Simulation summary

GaAl3BSb5 in R3m | PBEsol | computed electronic band gap: 0.00 eV
Hf2GeSiO8 in I-4 | PBE0@PBE | computed electronic band gap: 7.35 eV
Sb4Te3 in R-3m, under uniaxial strain of -1.2% in the [0001] direction | rev-vdW-DF2 | computed electronic band gap: 0.00 eV
In3GaTeSe3 in Pm, Pm site ordering, fraction of unlike pairs = 39% | r²SCAN+D3(BJ) | computed electronic band gap: 0.37 eV
C14H12Br4 in P-1, at 1 GPa | LDA | computed electronic band gap: 2.32 eV
Hf2ZrScNb4 in Cmm2, Cmm2 site ordering, fraction of unlike pairs = 67% | HSE06 | computed electronic band gap: 0.00 eV
Bi4Sn3O12 in I4/mmm, lattice fixed to that of Bi4Ti3O12 | HSE06+D3(BJ) | computed electronic band gap: 2.96 eV
Ca4N2Se in Cmcm | HSE06 | computed electronic band gap: 1.74 eV
Ba2PdTe in R-3m | M05 | computed electronic band gap: 1.65 eV
Ga3AlPSb3 in R3m, biaxial ε∥ = +0.5%, (0001) plane | r2SCAN | computed electronic band gap: 0.00 eV
C9H4BrN3S2 in P21/c | HSE06+D3 | computed electronic band gap: 2.32 eV
Cr3Mo3Sn2 in R-3, lattice fixed to that of V3Mo3Sn2 | HSE06 | computed electronic band gap: 0.00 eV
Zn2HgSe2Te in Cm | TPSSh | computed electronic band gap: 1.12 eV
Sc3Sn in Pm-3m, lattice fixed to that of Ti3Sn | HSE06 | computed electronic band gap: 0.00 eV
ScNi2Cd in Fm-3m, lattice fixed to that of ScPd2Cd | r²SCAN+SOC | computed electronic band gap: 0.00 eV
Cs2SiH6 in Fm-3m | HSE06 | computed electronic band gap: 3.41 eV
TaVPt2 in P4/mmm | PBEsol | computed electronic band gap: 0.00 eV
C8H22N2O20 in P-1, at 1.5 GPa | HSE06+D3(BJ) (remark: doubtful: the cell's symmetry or starting geometry may have kept it from a lower structure) | computed electronic band gap: 4.80 eV [experimental value: C8H22N2O20 (P-1) at ambient pressure: optical gap = 4.01 eV]
WTi3O8 in Immm, +2.4% biaxial strain in the (001) plane | HSE06 | computed electronic band gap: 0.00 eV
NaSn2Te3 in Immm | LDA | computed electronic band gap: 0.00 eV
RbSc2TlSe4 in P-6m2, lattice fixed to that of RbY2TlSe4 | PBEsol | computed electronic band gap: 1.13 eV
K2TlAs in Amm2 | PBEsol | computed electronic band gap: 0.00 eV
Mg2ZnAl in P63/mmc | TPSS | computed electronic band gap: 0.00 eV
MnPdSb4 in P2/m, spins up-up-down-down | WC | computed electronic band gap: 0.00 eV